| formula | symmetry | case | theory | remark | result | lab value |
|---|---|---|---|---|---|---|
| hexagonal La4PdCuZn2 | P-6m2, #187 | - | r2SCAN+D3(BJ) | - | elastic constant C33 20.30 GPa; elastic constant C44 16.42 GPa; Poisson's ratio (Hill average) 0.239; longitudinal speed of sound in a polycrystal 2.640 km/s; transverse speed of sound in a polycrystal 1.547 km/s; elastic Debye temperature 173.0 K | - |
| tetragonal Zr2IrCo | P4/mmm, #123 | - | PBEsol | - | density of states within about 0.2 eV of the Fermi level 0.907 states/eV per atom; mean Fermi velocity 4.164 10⁵ m/s; spin polarisation near the Fermi level 0.23 %; largest spin moment on one atom 1.109 μB; orbital moment of the most magnetic element 0.064 μB | - |
| Ni3Cd | Pmm2 | - | PBEsol | - | density of states within about 0.2 eV of the Fermi level 1.351 states/eV per atom; mean Fermi velocity 1.932 10⁵ m/s; spin polarisation near the Fermi level -50.97 %; largest spin moment on one atom 0.388 μB; magnetocrystalline anisotropy (positive for an easy axis) 0.000 meV/atom; magnetocrystalline anisotropy per volume (positive for an easy axis) -0.005 MJ/m³ | - |
| monoclinic TlInCl6 | C2, #5 | -3.6% biaxial strain in the (001) plane, other dimensions held | HSE06+D3 | doubtful | hole mass (harmonic mean over directions) 2.391 m_e | - |
| tetragonal CuInSn | P4_2/mmc, #131 | - | r2SCAN | - | volume 21.4 Å³/atom | - |
| Pb2STe | I-42d | - | HSE06 | - | calculated band gap 1.06 eV | - |
| orthorhombic BaAgCuSe2 | Cmme, #67 | - | PBEsol | - | formation energy -0.84 eV/atom | - |
| orthorhombic ordered Ga0.625Al0.375P | Amm2, #38 | - | SOGGA | - | volume 20.1 Å³/atom | - |
| triclinic ordered Mg0.8Zn0.2S0.2Se0.8 | P1, #1 | -3% uniaxial strain along [001] | HSE06 | - | volume 24.6 Å³/atom | - |
| orthorhombic K2SiAsP | Ima2, #46 | -2.4% uniaxial strain along [001] | MACE-MPA-0 (machine-learned potential) | - | energy relative to the unstrained cell 1.686 meV/atom; uniaxial stress, positive in tension -0.783 GPa | - |
| tetragonal CH4N2O | P-42_1m, #113 | at 3 GPa | rVV10 | - | volume 8.0 Å³/atom | CH4N2O (P-421m) at ambient pressure: volume = 9.11 Å³/atom (293 K, diffraction) |
| tetragonal MnFe2Si | P4_2/mmc, #131 | - | PET-OMat-S (machine-learned potential) | - | energy relative to the Fm-3m order 87.70 meV/atom | - |
| monoclinic InSH | Pm, #6 | +2% uniaxial strain along [001] | rev-vdW-DF2 | - | mean electron effective mass 0.30 m_e | - |
| rhombohedral Ga3Al4P6Sb | R3m, #160 | - | r2SCAN | - | formation energy -0.56 eV/atom | - |
| trigonal MnFe2Co4Ni2 | P3m1, #156 | on the lattice of MnFe2Co4Pd2 | r2SCAN | - | net magnetic moment 2.01 μB/atom | - |
| monoclinic Co4NiPt3 | Cm, #8 | - | PBEsol | - | density 14.73 g/cm³; mean distance to the nearest neighbour 2.435 Å; lattice constant a 5.200 Å; lattice constant b 7.961 Å; lattice constant c 4.982 Å; β of the conventional cell 105.9 ° | - |